r2SCAN meta-GGA gives P substituting for Se in a sheet of ZrSe2 (12.5% P) a vacuum work function of 6.19 eV. DFT (PBE) gives In substituting for Al in Fe3Al in Fm-3m (1 in 8) a unit-cell parameter a of 5.774 angstrom, a mean distance between the dopant and its 8 nearest neighbours of 2.580 angstrom and a change in cell volume per atom of 2.003 %. HSE06+D3(BJ) predicts that a neutral potassium monovacancy in KBBF (Be$_{2}$KBO$_{3}$F$_{2}$) (36-atom supercell) has a computed maximum gap around the Fermi energy of 7.859 eV, a computed highest occupied to lowest unoccupied eigenvalue gap of 0.000 eV, a total spin magnetic moment of the cell of 1 μB and a maximum spin magnetic moment on a single atom of 0.168 μB. In experiments on undoped Be2KBO3F2 (R32), the optical gap is 8.43 eV (UV absorption edge). r2SCAN meta-GGA predicts that ScLuY$_{2}$O$_{6}$ in R3 has a computed band-gap energy of 5.19 eV. r²SCAN+D3(BJ) gives the (11-20) surface of InGaAs2 in P3m1 (8.4 Å film) (remark: doubtful: it includes the strain energy of another functional's geometry) a surface energy per unit area of 0.62 J/m2. DFT (PBEsol) predicts that the (010) surface of Mg3Cd2O5 in Immm (8.9 Å film) has an E$_{vac}$ − E$_{CBM}$ of 3.47 eV. DFT (PBE) gives an arsenic-for-selenium substitution in Zn$_{2}$MgS$_{2}$Se in P3m1 (biaxially strained by +1.5% in the ordered crystal's own (0001) plane, 1 out of 4) a unit-cell parameter a of 4.040 angstrom, a c lattice constant of 9.705 angstrom, a mean distance between the dopant and its 4 nearest neighbours of 2.462 angstrom and a change in cell volume per atom of 0.620 %. DFT (PBE) predicts that ScIn2Al3N6 in Cm has a CBM effective mass of 0.24 m_e. rVV10 predicts that the (100) surface of FeB-type TiSi in Pnma (9.8 Å film) has a density of states within about 0.2 eV of the Fermi energy of 0.605 states/eV per atom. MS2 predicts that IrO$_{2}$ in P4$_{2}$/mnm has a density of states within about 0.4 eV of the Fermi energy of 0.464 states/eV per atom. r2SCAN meta-GGA predicts that the (110) surface of TiNbGe4 in F222 (6.5 Å film) has a vacuum work function of 4.50 eV. DFT (PBEsol) predicts that the (11-20) surface of CaIn2 in P63/mmc (4.9 Å film) has a mean nearest-neighbor separation of 3.018 angstrom, a slab thickness between the outermost nuclei of 2.607 angstrom and a minimum distance between any two atoms of 2.890 angstrom.